When TaWS4 (P-6m2) is calculated with DFT-PBE (remark: doubtful: it includes the strain energy of another functional's geometry), the formation energy is -1.0 eV per atom.

We ran DFT (r2SCAN) on C4 Hf5 Nb1 (P-3m1) (remark: doubtful: it includes the strain energy of another functional's geometry) and found that its formation energy is -0.8 eV per atom.

When In3 Lu2 Zn3 (Pmm2) is calculated with DFT (LDA) (remark: doubtful: it includes the strain energy of another functional's geometry), the formation energy is -0.3 eV per atom.

When Cu2 Ga1 O4 Sc1 (P-3m1) is calculated with DFT-PBEsol, the formation energy is -1.9 eV per atom.

When Ga2 N3 Y1 (P-3m1) is calculated with PET-OMAD-S (machine-learned potential), the formation energy is -0.6 eV per atom.

We ran DFT-PBEsol on a sheet of BiSbSeTe2 (remark: doubtful: it includes the strain energy of another functional's geometry) and found that its formation energy is -0.2 eV per atom.

In the lab, RhAl (Pm-3m) shows a formation enthalpy of -212.7 kJ/mol (powder, direct synthesis calorimetry). When B2 rhodium aluminide (Pm-3m) is calculated with SevenNet-l3i5 (machine-learned potential), the formation energy is -1.1 eV per atom.

We ran PET-OMat-S (machine-learned potential) on C3 Ge1 Si3 Sn1 (Cm) and found that its formation energy is 0.4 eV per atom.

When Au3 Ir1 Pd2 (C2/m) is calculated with BLYP, the formation energy is 0.1 eV per atom.

When bulk Janus 3R-MoSSe is calculated with DFT (r2SCAN) (remark: doubtful: it includes the strain energy of another functional's geometry), the formation energy is -0.8 eV per atom.

When Cr2 N3 Zr1 (Immm) is calculated with SevenNet-l3i5 (machine-learned potential), the formation energy is -0.8 eV per atom.

We ran PBE+D3(BJ) on Sb6S2Se3Te4 (Cm) and found that its formation energy is -0.2 eV per atom.

When Sn2SSe (R-3m) is calculated with DFT (LDA), the formation energy is -0.5 eV per atom.

When Al2TeSe (R3m) is calculated with r²SCAN+D3(BJ), the formation energy is -0.6 eV per atom.

Measurements on FeTe2 (Pnnm) find a formation enthalpy of -17.3 kcal/mol, or -0.25 eV/atom (ε, 298 K). When marcasite FeTe2 (Pnnm) is calculated with SCAN (remark: doubtful: it includes the strain energy of another functional's geometry), the formation energy is -0.2 eV per atom.

When In2 O6 Sn1 Zn1 (P-6m2) is calculated with DFT-PBE, the formation energy is -1.4 eV per atom.

Experimentally, ScP (Fm-3m) has a formation enthalpy of -343 kJ/mol (298 K, Knudsen effusion at 1767-2209 K). We ran PET-MAD-S 1.6 (machine-learned potential) on rock-salt scandium phosphide (Fm-3m) and found that its formation energy is -1.7 eV per atom.

When AuInSeTe (P3m1) is calculated with PBE+D3, the formation energy is -0.1 eV per atom.

We ran DFT-PBE on Ti2NbMoAl12 (Pmmm) (remark: doubtful: it includes the strain energy of another functional's geometry) and found that its formation energy is -0.4 eV per atom.

When Bi1 O6 Sc3 (R-3) (R3 ordered phase, 12% dissimilar pairs) is calculated with DFT-PBE (remark: doubtful: it includes the strain energy of another functional's geometry), the formation energy is -2.9 eV per atom.

We ran DFT-PBE on O6 Pb1 Sr1 Ti2 (I-42m) and found that its formation energy is -2.7 eV per atom.

When B3 Ga2 In1 N6 (P3m1) is calculated with DFT (LDA) (remark: doubtful: it includes the strain energy of another functional's geometry), the formation energy is -0.5 eV per atom.

When Nb1 O2 S1 Sr1 (P4/mmm) is calculated with DFT (LDA), the formation energy is -2.6 eV per atom.

When Co5AgNi4 (P3m1) is calculated with PET-OMat-S (machine-learned potential), the formation energy is 0.1 eV per atom.

When B4 Fe1 Mn1 Mo4 (P4/m) is calculated with DFT-PBEsol, the formation energy is -0.5 eV per atom.

We ran DFT (LDA) on Pb1 Te3 Zr1 (R3m) and found that its formation energy is -0.6 eV per atom.

When Al1 Ge2 Sb1 Te5 (P3m1) is calculated with rSCAN (remark: doubtful: it includes the strain energy of another functional's geometry), the formation energy is -0.1 eV per atom.

We ran DFT-PBEsol on Nb1 P1 S10 Ta2 (Pmm2) and found that its formation energy is -0.4 eV per atom.

We ran DFT-PBE on Hg8 S4 Se1 Te3 (P3m1) and found that its formation energy is -0.1 eV per atom.

When Ba2ScNbO6 (P4/mmm) is calculated with DFT-PBEsol, the formation energy is -3.2 eV per atom.

When B5 In3 N8 (Pmm2) is calculated with rev-vdW-DF2, the formation energy is -0.2 eV per atom.

When TiTaSi4 (Amm2) is calculated with DFT-PBE (remark: doubtful: it includes the strain energy of another functional's geometry), the formation energy is -0.4 eV per atom.